BeCd2O3 (Imm2), biaxially strained by -1.6% in the (001) plane by mBJ -> theoretical direct gap E_g,dir 2.182 eV
YAsO3 (R3m) by HSE06 -> theoretical direct gap E_g,dir 5.717 eV
BGaNP (Pmc2_1), -3.6% strain along the [100] axis, no transverse cell relaxation by LDA -> theoretical direct gap E_g,dir 0.525 eV
MoO3 (molybdic anhydride) (P6_3), biaxially strained by +1.2% in the (10-10) plane by LDA -> theoretical direct gap E_g,dir 2.588 eV; vs experimental value: MoO3 (orthorhombic alpha-MoO3, Pnma): smallest direct gap 3.2 eV (nanostructure, diffuse reflectance spectroscopy)
B7NP6 (I-4m2) by HSE06 -> theoretical direct gap E_g,dir 1.280 eV
GaInN3Sc (P3m1), +1.5% strain along the [0001] axis, no transverse cell relaxation by PBEsol -> theoretical direct gap E_g,dir 1.601 eV
Cd2Zn4SeTe5 (P3m1) by HSE06 -> theoretical direct gap E_g,dir 1.216 eV
CdSe2Zn (Pmc2_1) by r2SCAN0 -> theoretical direct gap E_g,dir 2.803 eV; vs experimental value: CdSe2Zn (alloy, F-43m): band gap 2.1 eV (experimental value quoted from Adachi's 2009 compilation)